{"compound": "TaNbRu4Ni2 intermetallic", "space_group": "I4/mmm", "method": "DFT (PBEsol)", "formation energy [eV per atom]": -0.24}
{"compound": "Ta4Mo3 intermetallic", "space_group": "P6/mmm", "method": "DFT (r2SCAN)", "remark": "doubtful", "density [g/cm³]": 13.77}
{"compound": "K2BaW2O8", "space_group": "R-3m", "method": "r2SCAN-L", "volume [Å³ per atom]": 17.3}
{"compound": "Fr2NbOF5", "space_group": "I4mm", "system": "-4.5% uniaxial strain along [100], other dimensions held", "method": "r2SCAN+rVV10", "computed smallest direct gap [eV]": 4.870}
{"compound": "Ge6SiO8", "space_group": "F-43m", "method": "MACE-MPA-0 (machine-learned potential)", "formation energy [eV per atom]": -1.64}
{"compound": "CO2 (carbon dioxide)", "space_group": "Cc", "method": "DFT (r2SCAN)", "remark": "without LO-TO splitting", "highest zone-center phonon [cm⁻¹]": 1230, "expt.": "CO2 (alpha-CO2 (cubic), Pa-3): highest zone-centre phonon 2344 cm⁻¹ (film, 65 K, infrared transmission spectroscopy)"}
{"compound": "NiInAs (nickel indium arsenide)", "space_group": "P4/nmm", "method": "hybrid DFT (HSE06)", "computed band gap [eV]": 0.00}
{"compound": "InAlBAs3", "space_group": "Cm", "method": "DFT (PBEsol)", "computed smallest direct gap [eV]": 0.447}
{"compound": "SrTe2", "space_group": "C2/c", "method": "PET-OMat-S (machine-learned potential)", "volume [Å³ per atom]": 37.5}
{"compound": "Cs3Ag3As2 (cesium silver arsenide)", "space_group": "R-3m", "method": "DFT (r2SCAN)", "hole mass (harmonic mean over directions) [m_e]": 1.036}
{"compound": "Ga4SnSb2S", "space_group": "I-42m", "method": "DFT (r2SCAN)", "lowest optical phonon at the zone centre (negative if imaginary) [cm⁻¹]": 59.55, "mean lattice thermal conductivity at 300 K [W/(m K)]": 7.990, "lattice thermal conductivity across the c axis at 300 K [W/(m K)]": 8.436, "lattice thermal conductivity along the c axis at 300 K [W/(m K)]": 7.097, "mean lattice thermal conductivity at 300 K with a single isotope of each element [W/(m K)]": 8.104}
{"compound": "BaPdAlSi2 (barium palladium aluminum silicide)", "space_group": "I-4m2", "method": "BEEF-vdW", "density of states within about 0.2 eV of the Fermi level [states/eV per atom]": 0.291}
{"compound": "BaSrCaF6 (barium strontium calcium fluoride)", "space_group": "Imm2", "method": "DFT (LDA)", "volume [Å³ per atom]": 15.4}
{"compound": "InAlGa2S6 (indium aluminum gallium sulfide)", "space_group": "Cm", "method": "DFT (LDA)", "remark": "doubtful", "hole mass (harmonic mean over directions) [m_e]": 1.171}
{"compound": "InGaB2N4", "space_group": "I-42m", "method": "RPA@r2SCAN", "formation energy [eV per atom]": -0.28}
{"compound": "Cs2CdCl2Br2", "space_group": "I4/mmm", "method": "SOGGA", "electron effective mass [electron masses]": 0.45}
{"compound": "Zr3Pt2LiZn3 intermetallic", "space_group": "P-62m", "system": "on the lattice of Zr3Pt2PdZn3", "method": "r2SCAN+SOC", "density of states within about 0.2 eV of the Fermi level [states/eV per atom]": 0.528}
{"compound": "PbRuTeO6", "space_group": "P312", "system": "-1% biaxial strain in the (0001) plane", "method": "DFT (PBEsol)", "volume [Å³ per atom]": 14.0}
{"compound": "BaCuAuF6 (barium copper gold fluoride)", "space_group": "C2", "method": "hybrid DFT (HSE06)", "computed band gap [eV]": 2.53}
{"compound": "Mg8Cu2AlZn intermetallic", "space_group": "P422", "system": "-1% uniaxial strain along [001]", "method": "SevenNet-l3i5 (machine-learned potential)", "remark": "without LO-TO splitting", "highest zone-center phonon [cm⁻¹]": 300}
{"compound": "HfTiCN", "space_group": "P-6m2", "method": "DFT (r2SCAN)", "volume [Å³ per atom]": 11.0}
{"compound": "YRu2Ga3 intermetallic", "space_group": "P6/mmm", "method": "DFT (LDA)", "formation energy [eV per atom]": -0.46}
{"compound": "InScAl3N5 (indium scandium aluminum nitride)", "space_group": "R3m", "system": "-1.2% uniaxial strain along [0001]", "method": "DFT (LDA)", "volume [Å³ per atom]": 11.8}
{"compound": "RbK2LaBr6 (rubidium potassium lanthanum bromide)", "space_group": "R3", "method": "DFT (PBEsol)", "shear modulus (Hill average) [GPa]": 3.65, "Young's modulus (Hill average) [GPa]": 9.96, "elastic constant C11 [GPa]": 19.27, "elastic constant C12 [GPa]": 12.90, "elastic constant C13 [GPa]": 9.42}
{"compound": "Hf4Pt4Zn3Hg", "space_group": "P-1", "method": "DFT (PBEsol)", "bulk modulus [GPa]": 173}
{"compound": "BaMgZrSe4 (barium magnesium zirconium selenide)", "space_group": "P4/nbm", "system": "+2.4% biaxial strain in the (001) plane", "method": "hybrid DFT (HSE06)", "volume [Å³ per atom]": 34.0}
{"compound": "Li3IrO4", "space_group": "Cmmm", "method": "DFT (PBEsol)", "remark": "not the ground state", "transverse speed of sound in a polycrystal [km/s]": 2.831, "elastic Debye temperature [K]": 452.3}
{"compound": "SnO", "space_group": "Pmn21", "system": "+2% biaxial strain in the (001) plane, other dimensions held", "method": "r2SCAN+rVV10", "mean distance to the nearest neighbour [Å]": 2.115, "shortest distance from O to its first shell of neighbours [Å]": 2.115, "longest distance from O to its first shell of neighbours [Å]": 2.137}
{"compound": "Cs3BO3", "space_group": "P63/m", "method": "DFT (r2SCAN)", "lowest optical phonon at the zone centre (negative if imaginary) [cm⁻¹]": 29.71, "mean electronic relative permittivity": 2.403, "long-wavelength refractive index (mean over directions)": 1.550}
{"compound": "KAgZnS2 (potassium silver zinc sulfide)", "space_group": "P2/c", "method": "SevenNet-l3i5 (machine-learned potential)", "lowest optical phonon at the zone centre (negative if imaginary) [cm⁻¹]": 21.15}
{"compound": "In8PAs3Sb4", "space_group": "R3m", "method": "DFT (r2SCAN)", "formation energy [eV per atom]": -0.28}
{"compound": "TaVGa intermetallic", "space_group": "Imma", "system": "+1% biaxial strain in the (100) plane", "method": "HSE12s", "volume [Å³ per atom]": 15.2}